Computed values

Calculations on tetragonal Ba2O4Ta [I4/mmm] (+0.8% uniaxial strain parallel to [001]) with HSE12s yield a V/N of 16 Å³ per atom.
With HSE06, we obtain for AlB4NP4 [R3m] a V/N of 12 Å³ per atom.
With MACE-MPA-0 (machine-learned potential), we obtain for tetragonal GaGeKO4 [I-4] a V/N of 17 Å³ per atom.
With GAM, we obtain for rhombohedral Be2MgS5Zn2 [R3m] ((10-10) plane strained biaxially by -3%) a V/N of 18 Å³ per atom.
Calculations on Nb5Cd [Cmmm] with PET-MAD-S 1.6 (machine-learned potential) yield a V/N of 18 Å³ per atom.
With r2SCAN, we obtain for GaSeO [P1] a V/N of 17 Å³ per atom.
With PET-MAD-S 1.6 (machine-learned potential), we obtain for trigonal Cd2P2Ra [P-3m1] a V/N of 27 Å³ per atom.
With SevenNet-l3i5 (machine-learned potential), we obtain for orthorhombic Ag3SnTe4 [Pmn2_1] a V/N of 34 Å³ per atom.
Calculations on FeB-type HfSi [Pnma] with LDA yield a V/N of 16 Å³ per atom. As measured, it has a volume of 16.97 Å³/atom (diffraction).
Calculations on trigonal S4SnV [P-3m1] with r²SCAN+D3(BJ)-ATM yield a V/N of 21 Å³ per atom.
With r2SCAN, we obtain for cubic AgBiBr6Rb2 [Fm-3m] (+1% uniaxial strain parallel to [111]) a V/N of 36 Å³ per atom.
With MACE-MPA-0 (machine-learned potential), we obtain for rhombohedral AsMg2O6Y [R3] (R3 ordered phase, 46% dissimilar pairs) a V/N of 11 Å³ per atom.